First-principles data

Na2In2Se3S (Cm) was studied in PET-OMAD-S (machine-learned potential), where its transverse wave speed cT in a polycrystalline solid equals 2.237 km/s and its Debye temperature from elastic constants equals 260.0 K.
Within DFT (PBEsol), rhombohedral germanium telluride (+0.75% biaxial strain parallel to (0001)) is found to have a transverse wave speed cT in a polycrystalline solid of 2.224 km/s and a Debye temperature from elastic constants of 245.7 K. When unstrained GeTe (R3m) is measured, the transverse speed of sound is 1.74 km/s (polycrystal, 300 K, resonant ultrasound). When unstrained GeTe (trigonal, distorted NaCl, R3m) is measured, the Debye temperature is 205 K (calorimetric, 3-D Debye fit to heat capacity, 50 K to room temperature).
Mg3ZnO4 (Pm-3m, #221) was studied in PET-OMAD-S (machine-learned potential), where its transverse wave speed cT in a polycrystalline solid equals 5.059 km/s and its Debye temperature from elastic constants equals 788.6 K.
VW (Pm-3m, #221) was studied in PET-OMAD-S (machine-learned potential), where its transverse wave speed cT in a polycrystalline solid equals 2.114 km/s and its Debye temperature from elastic constants equals 293.3 K.
Within PET-OMAD-S (machine-learned potential), Ta3NbP4 (C2) is found to have a transverse wave speed cT in a polycrystalline solid of 3.213 km/s and a Debye temperature from elastic constants of 427.3 K.
GaP (gallium phosphide) (-3% biaxial strain parallel to (111)) was studied in DFT (PBEsol), where its transverse wave speed cT in a polycrystalline solid equals 3.532 km/s and its Debye temperature from elastic constants equals 437.5 K. When unstrained GaP (F-43m) is measured, the transverse speed of sound is 3.75 km/s. When unstrained GaP (zincblende, F-43m) is measured, the Debye temperature is 456 K.
AlN (aluminum nitride) (+0.5% biaxial strain parallel to (0001)) was studied in DFT (PBEsol), where its transverse wave speed cT in a polycrystalline solid equals 6.064 km/s and its Debye temperature from elastic constants equals 913.7 K. Experimentally, unstrained AlN (P63mc) has a Debye temperature of 1150 K (298 K). Experimentally, unstrained AlN (wurtzite, P63mc) has a transverse speed of sound of 6333 m/s.
Zn4TeSe3 (P-43m) was studied in Stillinger-Weber (force field), where its transverse wave speed cT in a polycrystalline solid equals 2.479 km/s and its Debye temperature from elastic constants equals 284.6 K.
AlB2P2As (I-4m2, #119) was studied in DFT (PBEsol), where its transverse wave speed cT in a polycrystalline solid equals 5.079 km/s and its Debye temperature from elastic constants equals 678.1 K.
Within DFT (PBEsol), Sn3PbTe4 (Pm-3m, #221) is found to have a transverse wave speed cT in a polycrystalline solid of 2.063 km/s and a Debye temperature from elastic constants of 215.4 K.
Within DFT (PBEsol), MgZnO2 (P3m1, #156) (+1.5% biaxial strain parallel to (0001)) is found to have a transverse wave speed cT in a polycrystalline solid of 3.119 km/s and a Debye temperature from elastic constants of 456.7 K.
TaV2B6 (R-3m, #166) was studied in PET-OMAD-S (machine-learned potential), where its transverse wave speed cT in a polycrystalline solid equals 5.230 km/s and its Debye temperature from elastic constants equals 850.8 K.
InGaN2 (R3m) (-0.5% uniaxial strain along [0001]) was studied in DFT (PBEsol), where its transverse wave speed cT in a polycrystalline solid equals 3.245 km/s and its Debye temperature from elastic constants equals 455.6 K.
zincblende cadmium selenide (F-43m, #216) was studied in DFT (PBEsol), where its transverse wave speed cT in a polycrystalline solid equals 1.649 km/s and its Debye temperature from elastic constants equals 181.7 K. In the lab, CdSe (P63mc) shows a Debye temperature of 181 K. In the lab, CdSe (hexagonal, class 6mm, P63mc) shows a transverse speed of sound of 1540 m/s (piezoelectrically stiffened shear mode v4D).
Within DFT (PBEsol), GaAl2P2As (I-4m2, #119) is found to have a transverse wave speed cT in a polycrystalline solid of 3.648 km/s and a Debye temperature from elastic constants of 436.8 K.
RbYS2 (R-3m, #166) (+1.6% biaxial strain parallel to (0001)) was studied in DFT (PBEsol), where its transverse wave speed cT in a polycrystalline solid equals 2.750 km/s and its Debye temperature from elastic constants equals 302.4 K.
Within DFT (PBEsol), ZrTi3O8 (C222, #21) is found to have a transverse wave speed cT in a polycrystalline solid of 3.431 km/s and a Debye temperature from elastic constants of 502.9 K.
Cu3ScGa2O6 (C2/m) was studied in PET-OMAD-S (machine-learned potential), where its transverse wave speed cT in a polycrystalline solid equals 3.078 km/s and its Debye temperature from elastic constants equals 456.6 K.
SrPb3Se4 (Pm-3m, #221) was studied in PET-OMAD-S (machine-learned potential), where its transverse wave speed cT in a polycrystalline solid equals 1.760 km/s and its Debye temperature from elastic constants equals 190.8 K.
Within DFT (PBEsol), Ba4Te3Se (Pm-3m, #221) is found to have a transverse wave speed cT in a polycrystalline solid of 1.899 km/s and a Debye temperature from elastic constants of 183.4 K.
Rb6TeSe2 (Immm, #71) was studied in DFT (PBEsol), where its transverse wave speed cT in a polycrystalline solid equals 1.398 km/s and its Debye temperature from elastic constants equals 131.2 K.
Within DFT (PBEsol), InAlP2 (P-4m2, #115) is found to have a transverse wave speed cT in a polycrystalline solid of 3.197 km/s and a Debye temperature from elastic constants of 374.6 K.
zincblende cadmium sulfide was studied in DFT (PBEsol), where its transverse wave speed cT in a polycrystalline solid equals 1.912 km/s and its Debye temperature from elastic constants equals 220.0 K. In the lab, CdS (hexagonal, class 6mm, P63mc) shows a transverse speed of sound of 1800 m/s (piezoelectrically stiffened shear mode v4D). In the lab, CdS (wurtzite, P63mc) shows a Debye temperature of 215 K (calorimetric, low-temperature limit).
Within PET-OMAD-S (machine-learned potential), ScTi2B6 (R-3m) is found to have a transverse wave speed cT in a polycrystalline solid of 7.211 km/s and a Debye temperature from elastic constants of 1136 K.
Within PET-OMAD-S (machine-learned potential), Ba2SeS (P4/mmm, #123) is found to have a transverse wave speed cT in a polycrystalline solid of 2.155 km/s and a Debye temperature from elastic constants of 221.1 K.
Cu4I3Br (P-43m) was studied in PET-OMAD-S (machine-learned potential), where its transverse wave speed cT in a polycrystalline solid equals 1.616 km/s and its Debye temperature from elastic constants equals 184.7 K.
Within PET-OMAD-S (machine-learned potential), TiSiRu2 (P4/mmm, #123) is found to have a transverse wave speed cT in a polycrystalline solid of 3.935 km/s and a Debye temperature from elastic constants of 553.0 K.
Ga2BP3 (P3m1, #156) was studied in DFT (PBEsol), where its transverse wave speed cT in a polycrystalline solid equals 4.079 km/s and its Debye temperature from elastic constants equals 521.7 K.
HfSc3B8 (P6/mmm, #191) was studied in DFT (PBEsol), where its transverse wave speed cT in a polycrystalline solid equals 6.244 km/s and its Debye temperature from elastic constants equals 951.3 K.
Nb2MoB6 (R-3m, #166) was studied in PET-OMAD-S (machine-learned potential), where its transverse wave speed cT in a polycrystalline solid equals 4.944 km/s and its Debye temperature from elastic constants equals 784.8 K.
Within SCAN, BAl2P2As (I-4m2, #119) is found to have a transverse wave speed cT in a polycrystalline solid of 4.480 km/s and a Debye temperature from elastic constants of 564.6 K.
Within DFT (PBEsol), TlBiTeSe (C2/m) is found to have a transverse wave speed cT in a polycrystalline solid of 1.602 km/s and a Debye temperature from elastic constants of 168.8 K.